Computed values

compound  symmetry  method  result  experimental value
cubic cobalt monoxide  Fm-3m, no. 225  PBEsol, harmonic  softest optical mode frequency at q = 0 in GGA-PBEsol (negative if unstable) 355 cm-1; ω_max(Γ) (PBEsol, no NAC) 372 cm-1; PBEsol-calculated frequency of the lowest-lying cell-doubling phonon (negative for an unstable mode) -110 cm-1; largest imaginary phonon frequency from PBEsol (shown as negative, 0 if none) -110 cm-1; upper edge of the PBEsol phonon spectrum 459 cm-1  highest zone-centre phonon 335.7 cm⁻¹ (rocksalt, paramagnetic, single crystal, 295 K, infrared reflectivity)
zirconium diarsenide (ZrAs2)  P4/nmm, no. 129  PBEsol, harmonic  softest optical mode frequency at q = 0 in GGA-PBEsol (negative if unstable) 71 cm-1; ω_max(Γ) (PBEsol, no NAC) 234 cm-1; PBEsol-calculated frequency of the lowest-lying cell-doubling phonon (negative for an unstable mode) 36 cm-1; largest imaginary phonon frequency from PBEsol (shown as negative, 0 if none) 0 cm-1; upper edge of the PBEsol phonon spectrum 241 cm-1; mean vibrational frequency calculated with the PBEsol functional 167 cm-1  ZrAs2 (orthorhombic PbCl2-type, Pnma): highest zone-centre phonon 276 cm⁻¹ (single crystal, 300 K, polarised Raman scattering)
sodium lithium nickel hydride (NaLiNiH5)  Pmmm, no. 47  PBEsol, harmonic  softest optical mode frequency at q = 0 in GGA-PBEsol (negative if unstable) 125 cm-1; ω_max(Γ) (PBEsol, no NAC) 1799 cm-1; PBEsol-calculated frequency of the lowest-lying cell-doubling phonon (negative for an unstable mode) -34 cm-1; largest imaginary phonon frequency from PBEsol (shown as negative, 0 if none) -34 cm-1; upper edge of the PBEsol phonon spectrum 1821 cm-1  -
lithium nitridoborate (Li3BN2)  C2/m, no. 12  PBEsol, harmonic  softest optical mode frequency at q = 0 in GGA-PBEsol (negative if unstable) 94 cm-1; ω_max(Γ) (PBEsol, no NAC) 1697 cm-1; PBEsol-calculated frequency of the lowest-lying cell-doubling phonon (negative for an unstable mode) -78 cm-1; largest imaginary phonon frequency from PBEsol (shown as negative, 0 if none) -78 cm-1; upper edge of the PBEsol phonon spectrum 1801 cm-1  -